Computed values

r²SCAN predicts that a neutral Hg vacancy in Cd2HgZnSe4 in Amm2 (32-atom cell) has an average outward relaxation of the first-neighbor shell around the defect of -0.262 Å and a maximum atomic displacement in the host lattice of 0.367 Å.
MGGAC gives the (100) surface plane of BaScSi in P4/nmm (11.9-Å-thick slab) an average DOS within approximately ±0.2 eV of the Fermi level of 0.994 states/eV per atom.
r²SCAN predicts that Cd4Al6O12Te in I-43m has a lattice parameter a of 8.977 Å.
HSE predicts that sulfur at the oxygen position (SO) (site 1 of 3) in YCrO<sub>4</sub>F in C2/m (on 1 of 16 sublattice sites) has a lattice parameter a of 9.137 Å, a unit-cell parameter b of 7.130 Å, a cell parameter along the c axis of 6.875 Å, a ⟨d<sub>NN</sub>⟩ at the dopant site of 1.989 Å and a volumetric strain based on volume per atom of 2.957 %.
r²SCAN predicts that palladium at the silver position (PdAg) in CaAg<sub>2</sub>O<sub>4</sub> in I4<sub>1</sub>/a (on 1 of 8 sublattice sites) has a substitutional energy of -0.5 eV.
LDA predicts that Ga substituting for Ge in L12 Ni3Ge in Pm-3m (25% Ga) has an average DOS within approximately ±0.4 eV of the Fermi level of 0.862 states/eV per atom.
r²SCAN gives AgVO<sub>3</sub> in Im-3 a V/N of 10 Å³ per atom. As measured, AgVO3 (C2/c) has a volume of 14.08 Å³/atom (diffraction).
GGA-PBEsol gives neutral gold on the magnesium site (AuMg) in Mg<sub>2</sub>Pd<sub>9</sub>Au in P4/mmm (24-atom supercell, elemental reference states) a formation enthalpy of 1.5 eV.
r²SCAN predicts that the (110) surface plane of Y<sub>3</sub>ScAg<sub>2</sub> in P4/mmm (7.5-Å-thick slab) has a surface energy per unit area of 1.1 J/m2.
r²SCAN predicts that the neutral nitrogen interstitial (N<sub>i</sub>) in YScHf<sub>2</sub>P<sub>4</sub> in P2/m (cell size N<sub>atoms</sub> = 32) has a maximum atomic displacement in the host lattice of 0.367 Å.
PBEsol+D3 gives the (11-20) surface plane of corundum-type In<sub>2</sub>O<sub>3</sub> in R-3c (5.5-Å-thick slab) a theoretical bandgap energy of 0.9 eV. Experiment gives bulk In2O3 (corundum (α), R-3c) an optical gap of 3.7 eV.
rVV10 gives a neutral sulfur vacancy defect (VS) (next to 2 Nb and 1 Ni) in NiNb<sub>2</sub>S<sub>6</sub> in C2/m (27-atom supercell, elemental reference states) a formation enthalpy of 2.2 eV.
PET-OMat-S (machine-learned potential) predicts that the (100) surface plane of V<sub>2</sub>MoO<sub>6</sub> in P4<sub>2</sub>/mnm (7.0-Å-thick slab) has a surface energy per unit area of 1.1 J/m2.
r²SCAN predicts that In<sub>5</sub>CN<sub>4</sub> in I4/m has a V/N of 13 Å³ per atom.
rVV10 gives a sheet of YBiO2I2 in P4mm (1 layer) a cleavage energy E<sub>cl</sub> of 0.3 J/m2.
LDA gives the (100) surface plane of NiBi in Cmcm (7.4-Å-thick slab) (remark: doubtful: it includes the strain energy of another functional's geometry) a surface energy per unit area of 1.1 J/m2.